Calculated properties

r2SCAN+D3(BJ) run on Ti2SnSe6 (P-31m) finished: average volume per atom = 23.5 Å^3/atom
revTPSS run on fct FePt, +3% shear strain between [110] and [001] finished: density of electronic states g(E) within roughly 0.2 eV on either side of the Fermi level = 0.620 states/eV per atom, mean Fermi speed = 5.289 10⁵ m/s, spin polarization around the Fermi energy = -39.05 %, largest single-site spin moment (m_max) = 2.921 μB, total energy per atom referenced to zero strain = 4.974 meV per atom, shear stress σs = 3.917 GPa [observed: FePt (P4/mmm): ordered moment = 2.8 μB (for Fe, by neutron diffraction, on a bulk sample)]
r2SCAN run on HfN (P63/mmc) (remark: doubtful) finished: mean Fermi speed = 5.092 10⁵ m/s
HSE06 run on MnPd4Ag (P-1), on the lattice of MnPd4Cu finished: density of electronic states g(E) within roughly 0.4 eV on either side of the Fermi level = 0.327 states/eV per atom, largest single-site spin moment (m_max) = 4.385 μB
HSE06 run on CaNiCl4 (I4/mcm) finished: D_calc = 2.955 g/cm^3, average nearest-neighbor distance = 2.321 Å, unit cell dimension a = 6.689 Å, c-axis lattice parameter = 12.09 Å, mean bond length between the Ni site and its 4 nearest neighbours = 2.205 Å
PBEsol run on Pt5Rh3 (R-3m) (remark: doubtful) finished: density of electronic states g(E) within roughly 0.2 eV on either side of the Fermi level = 1.819 states/eV per atom
HSE06 run on Ag3AlGa2S6 (P31c), +1.6% uniaxial strain along [11-20] finished: theoretical Eg (direct) = 2.249 eV
r2SCAN run on TiTaFePt (F-43m) finished: formation enthalpy = -0.37 eV/atom
PBEsol run on Ca2Cu (Pnma) finished: theoretical VBM–CBM gap = 0.00 eV
PBEsol run on Sc2Ni9Ga (P4/mmm) finished: formation enthalpy = -0.38 eV/atom
HSE06+BSE run on Na2AlH5 (P4/mmm), +3.6% biaxial strain in the (110) plane, other dimensions held finished: median optical excitation energy = 5.264 eV
WC run on TlIrS2 (P63/mmc) (remark: doubtful: it includes the strain energy of another functional's geometry) finished: formation enthalpy = -0.37 eV/atom
PET-MAD-S 1.6 (machine-learned potential) run on Hf3TaC4 (Pm-3m) finished: Hill shear modulus = 170.2 GPa, VRH-averaged elastic modulus E = 411.5 GPa, elastic modulus C11 = 539.1 GPa, elastic modulus C12 = 84.16 GPa, elastic modulus C44 = 139.9 GPa, ν_VRH = 0.209
SevenNet-0 (machine-learned potential) run on LiOsF6 (R-3) finished: average volume per atom = 14.2 Å^3/atom
HSE06 run on W3MoO12 (I4mm), at 6 GPa finished: average volume per atom = 13.4 Å^3/atom
r2SCAN+rVV10 run on CuNCO (Cm), +1.2% uniaxial strain along [010] finished: total energy per atom referenced to zero strain = 0.180 meV per atom, uniaxial stress (tension positive) = 0.360 GPa
r2SCAN run on Ti4AlSn (P-6m2) finished: density of electronic states g(E) within roughly 0.2 eV on either side of the Fermi level = 0.923 states/eV per atom
GLLB-SC run on hafnon (HfSiO4) finished: theoretical VBM–CBM gap = 8.84 eV [observed: HfSiO4 (amorphous): band gap = 6.0 eV]
LDA run on SiH2F2 (C2/c) (remark: doubtful: it includes the strain energy of another functional's geometry) finished: formation enthalpy = -1.69 eV/atom
LDA run on BaSrHgPb (F-43m) (remark: doubtful: the gap is so narrow that the bands may be crossed or inverted) finished: theoretical Eg (direct) = 0.391 eV
HSE06 run on PdAuSb2 (P-3m1), at 4 GPa finished: theoretical VBM–CBM gap = 0.00 eV
BEEF-vdW run on Al3Te2 (R-3m) finished: formation enthalpy = -0.02 eV/atom
PET-OMat-S (machine-learned potential) run on Ti3Fe2Ag (P4/mmm) finished: wavenumber of the lowest-lying optical phonon at the Brillouin zone centre (negative if imaginary) = 71.02 cm-1
Stillinger-Weber (force field) run on Cd4Zn3S6Se (R3m) finished: Hill shear modulus = 37.88 GPa, VRH-averaged elastic modulus E = 97.07 GPa, elastic modulus C11 = 130.0 GPa, elastic modulus C12 = 47.67 GPa, elastic modulus C13 = 44.69 GPa, elastic modulus C33 = 131.6 GPa